formula  space group  case  theory  remark  result  measured
Hf<sub>2</sub>SSe<sub>3</sub>  P3m1  -  GW (G0W0 from LDA)  -  theoretical band gap 0.7 eV  Hf2SSe3 (alloy, P-3m1): band gap = 1.35 eV (300 K, optical absorption edge)
Sn3Ge5Se7Te  Pm  +3.6% shear strain between [100] and [010]  DFT-LDA  doubtful: the k-points may have missed a band edge, or a crossing of bands  mean electron effective mass 0.19 m_e  -
alpha-LiH<sub>2</sub>N  -  -  DFT-LDA  -  hole mass (harmonic mean over directions) 4.211 m_e  -
Sr8V3Rh2  P-4m2  -  DFT (PBE)  -  lattice constant a 7.697 Å; lattice constant c 7.667 Å  -
MgCd3S4  Pm  -  vdW-DF-C09  -  hole mass (harmonic mean over directions) 0.445 m_e  -
TiSiO<sub>4</sub> (titanium orthosilicate)  P-3m1  -  DFT (PBEsol)  without LO-TO splitting  highest zone-center phonon frequency 1120 cm-1  -
spinel CdIn2O4  Fd-3m  -3% biaxial strain in the (110) plane, other dimensions held  HSE06@PBE  -  theoretical band gap 2.5 eV  -
α-BiBO  C2  -  MACE-MPA-0 (machine-learned potential)  -  lowest optical phonon at the zone centre (negative if imaginary) 120.2 cm⁻¹  -
YScN<sub>2</sub>  P4/mmm  -  PBEsol0  -  theoretical smallest direct gap 1.631 eV  -
Nb<sub>2</sub>Pd<sub>3</sub>Se<sub>8</sub>  Pbam  pressure: 1.5 GPa  DFT (PBE)  doubtful  hole mass (harmonic mean over directions) 0.646 m_e  -
TiHfC2  R3m  -  TPSS  -  mean electron effective mass 0.47 m_e  -
PdF2-type magnesium fluoride  -  -  DFT (PBE)  -  volume 10 Å³/atom  MgF2 (P42/mnm): volume = 10.87 Å³/atom (diffraction)
CoMnB<sub>2</sub>  I-4m2  -  PET-OMat-S (machine-learned potential)  -  formation energy -0.4 eV/atom  -
Ag<sub>4</sub>ScLa<sub>3</sub>  Im-3m  -  MS2  -  density of states at the Fermi level 0.844 states/eV per atom  -
CoMgO<sub>2</sub>  Cm  -  r²SCAN+rVV10  -  largest spin moment on one atom 2.556 μB  -
CrCoS<sub>2</sub>Br<sub>2</sub>  -  sheet, under an in-plane biaxial strain of +1%  DFT (PBEsol)  -  net magnetic moment 0.5 μB/atom  -
rock-salt barium telluride  -  -3% axial strain in the [111] direction  PET-OMat-S (machine-learned potential)  -  volume 44 Å³/atom  unstrained BaTe (Fm-3m): volume = 42.62 Å³/atom (diffraction)
HfSrBr<sub>2</sub>  P-3m1  using the SrHfI<sub>2</sub> cell parameters  DFT (PBEsol)  -  theoretical band gap 0.0 eV  -
MoW<sub>3</sub>O<sub>12</sub>  R-3  -  DFT (PBE)  -  theoretical smallest direct gap 0.413 eV  -
GaInY<sub>2</sub>O<sub>6</sub>  P-6m2  -1% axial strain in the [11-20] direction  DFT (PBEsol)  -  hole mass (harmonic mean over directions) 1.177 m_e; energy relative to the unstrained cell 0.628 meV/atom; uniaxial stress, positive in tension -1.574 GPa  -
InSc<sub>3</sub>YN<sub>5</sub>  Cm  +2% biaxial strain parallel to (010), zero out-of-plane strain  DFT (PBEsol)  -  mean electron effective mass 0.36 m_e  -
Sc2Te3  -  sheet, -1% uniaxial strain along a shortest lattice vector  HSE06 hybrid DFT  -  electron affinity 4.5 eV  -
Ni<sub>2</sub>MnCoFe<sub>6</sub>  P4mm  -  DFT (PBEsol)  doubtful  density 8.799 g/cm³; mean distance to the nearest neighbour 2.441 Å; lattice constant a 2.441 Å; lattice constant c 17.93 Å; mean distance from the Mn site to its 12 nearest neighbours 2.449 Å  -
Cd<sub>2</sub>PCl  -  sheet, ε<sub>yy</sub> = +2.4%, other strain components zero, y in-plane and ⊥ shortest lattice vector  DFT (PBEsol)  doubtful  work function 4.7 eV  -
ZrSi<sub>5</sub>N<sub>8</sub>  I-4  -1.6% axial strain in the [100] direction  GFN1-xTB (tight binding)  -  volume 11 Å³/atom  -
Zr<sub>3</sub>HfSe<sub>8</sub>  Cmmm  -  DFT (PBEsol)  -  volume 23 Å³/atom  -
B1 strontia  -  -  GLLB-SC  -  theoretical band gap 7.0 eV  band gap = 5.7 eV
In2Te3  -  sheet, on the lattice of Sb2Te3  HSE06+D3(BJ)  -  theoretical smallest direct gap 1.535 eV  -
CuInTe<sub>2</sub> (copper indium telluride)  R3m  -  revTPSS  -  density of states within about 0.2 eV of the Fermi level 0.113 states/eV per atom  -
SiC (silicon carbide)  P6<sub>3</sub>/mmc  -  PET-OMat-S (machine-learned potential)  -  volume 8 Å³/atom  SiC (R3m): volume = 10.33 Å³/atom (diffraction)
Al<sub>3</sub>Sc<sub>5</sub>N<sub>8</sub>  R-3m  pressure: 4 GPa  r²SCAN+rVV10  -  hole mass (harmonic mean over directions) 0.445 m_e  -
M-yttrium tantalate  C2/c  -  DFT (PBE)  doubtful: it includes the strain energy of another functional's geometry  energy relative to the P-4m2 structure -216.7 meV/atom  -